{"formula": "Zr5Sn2N4", "sg": "P-3m1", "xc": "DFT (r2SCAN)", "energy of formation [eV/atom]": -1.42}
{"formula": "NbCoAl", "sg": "Pnma", "xc": "DFT (r2SCAN)", "energy of formation [eV/atom]": -0.24}
{"formula": "Bi₂Se₂S", "sg": "Pnma, no. 62", "xc": "r2SCAN+D4", "energy of formation [eV/atom]": -0.43}
{"formula": "Sr₁₆Ti₆IrNbO₃₂", "sg": "P1, no. 1", "xc": "r2SCANh", "energy of formation [eV/atom]": -3.21}
{"formula": "Nb₃OsN", "sg": "Im3̄, no. 204", "xc": "DFT (r2SCAN)", "energy of formation [eV/atom]": -0.61}
{"formula": "gamma-TiAl", "expt.": "formation enthalpy -72.7 kJ/mol", "xc": "DFT (r2SCAN)", "energy of formation [eV/atom]": -0.45}
{"formula": "H₂TeO₄", "sg": "P2₁/c, no. 14", "xc": "r2SCAN+rVV10", "energy of formation [eV/atom]": -1.06}
{"formula": "NaGeP", "sg": "P63mc", "xc": "r2SCAN+rVV10", "energy of formation [eV/atom]": -0.36}
{"formula": "Ni9GeIr4Te25", "sg": "P3", "xc": "DFT (r2SCAN)", "energy of formation [eV/atom]": -0.23}
{"formula": "CaLaGaSiN4", "sg": "I-4", "xc": "hybrid DFT (HSE06)", "energy of formation [eV/atom]": -1.05}
{"formula": "Na₄CaPbIn₂SeS₇", "sg": "Pm, no. 6", "xc": "DFT (r2SCAN)", "energy of formation [eV/atom]": -1.14}
{"formula": "Rh₇Au₅Be₁₀", "sg": "Amm2, no. 38", "xc": "DFT (r2SCAN)", "energy of formation [eV/atom]": -0.48}
{"formula": "AcZr₃₅", "sg": "P6̄m2, no. 187", "xc": "DFT (r2SCAN)", "energy of formation [eV/atom]": 0.05}
{"formula": "Cd3GeAs2S2", "sg": "P-4m2", "xc": "DFT (r2SCAN)", "energy of formation [eV/atom]": -0.44}
{"formula": "Ba₄PbMo₅O₁₀F₂₀", "sg": "P1, no. 1", "xc": "DFT (r2SCAN)", "energy of formation [eV/atom]": -3.00}
{"formula": "Pr₇O₈Te₂", "sg": "P4̄m2, no. 115", "xc": "r2SCAN+D4", "energy of formation [eV/atom]": -3.21}
{"formula": "KGaTa₄Te₄", "sg": "Immm, no. 71", "xc": "r2SCAN+rVV10", "energy of formation [eV/atom]": -0.57}
{"formula": "K₅Na₂₄", "sg": "Cmmm, no. 65", "xc": "DFT (r2SCAN)", "energy of formation [eV/atom]": 0.01}
{"formula": "HgZn₃Se₃S", "sg": "Cm, no. 8", "xc": "r2SCAN+rVV10", "energy of formation [eV/atom]": -0.69}
{"formula": "ZnV₂O₆", "sg": "C2/m, no. 12", "xc": "HSEsol", "energy of formation [eV/atom]": -2.25}
{"formula": "rock-salt MgS", "expt.": "formation enthalpy -346 kJ/mol (298.15 K)", "xc": "DFT (r2SCAN)", "energy of formation [eV/atom]": -1.68}
{"formula": "Ni₄Ga₃Sn₂", "sg": "I4/mmm, no. 139", "xc": "DFT (PBEsol)", "energy of formation [eV/atom]": -0.28}
{"formula": "CuGeAsS", "sg": "R3m", "xc": "DFT (r2SCAN)", "energy of formation [eV/atom]": -0.26}
{"formula": "ScFe3Si2", "sg": "P6/mmm", "xc": "DFT (r2SCAN)", "energy of formation [eV/atom]": -0.47}
{"formula": "HgCd₆Te₇", "sg": "R3, no. 146", "xc": "r2SCAN+rVV10", "energy of formation [eV/atom]": -0.46}
{"formula": "rhombohedral Al₄C₃", "expt.": "formation enthalpy -209 kJ/mol, or -0.309 eV/atom (298 K)", "xc": "DFT (r2SCAN)", "energy of formation [eV/atom]": -0.22}
{"formula": "Li2Bi2TeSe3", "sg": "R-3m", "xc": "r2SCAN+rVV10", "energy of formation [eV/atom]": -0.75}
{"formula": "Be₅CN₂", "sg": "P6₃mc, no. 186", "xc": "DFT (r2SCAN)", "energy of formation [eV/atom]": -0.78}
{"formula": "VMn₂C₂", "sg": "Cmcm, no. 63", "xc": "DFT (r2SCAN)", "energy of formation [eV/atom]": -0.15}
{"formula": "KInO2", "sg": "P63/mmc", "xc": "DFT (r2SCAN)", "energy of formation [eV/atom]": -1.81}
{"formula": "CuGaGeS₄", "sg": "I4̄, no. 82", "xc": "hybrid DFT (HSE06)", "energy of formation [eV/atom]": -0.56}
{"formula": "TaMo₅Te₈", "sg": "P3₁, no. 144", "xc": "DFT (r2SCAN)", "energy of formation [eV/atom]": -0.30}